First-principles data

formula; space group; system; functional; remark; result; experiment
Nb5As4; I4/m; -; r2SCAN meta-GGA; -; bulk modulus 117 GPa; -
F4Li2OV; No. 63; -; r²SCAN+U; the magnetic order is undecided; net magnetic moment 0.1 μB/atom; -
Pd6Au5Ge; Immm; (011) surface; r2SCAN meta-GGA; -; surface energy 1.3 J/m2; -
Cd4OS3; Pmn21; (110) surface; r²SCAN+rVV10; -; surface energy 0.6 J/m2; -
Gd2CdSe4; Fd-3m; -; r2SCAN meta-GGA; -; net magnetic moment 0.0 μB/atom; -
Cu2LaSn2; No. 129; -; r2SCAN meta-GGA; -; formation energy -0.5 eV/atom; -
CaPd3Si2; No. 12; -; r2SCAN meta-GGA; -; bulk modulus 127 GPa; -
MgMo2O5; No. 63; -; r2SCAN meta-GGA; -; bulk modulus 154 GPa; -
BaMg2O3(110); No. 12; -; r2SCAN meta-GGA; -; surface energy 0.8 J/m2; -
Cd2O4Ti; No. 95; -; r2SCAN meta-GGA; -; net magnetic moment 0.0 μB/atom; -
AgInMg2Te4; No. 121; -; r2SCAN meta-GGA; -; "shear modulus 14 GPa; Young's modulus 36 GPa"; -
antifluorite Cl6K2Sn; -; -; r²SCAN+rVV10; -; volume 27 Å³/atom; volume 27.45 Å³/atom (diffraction)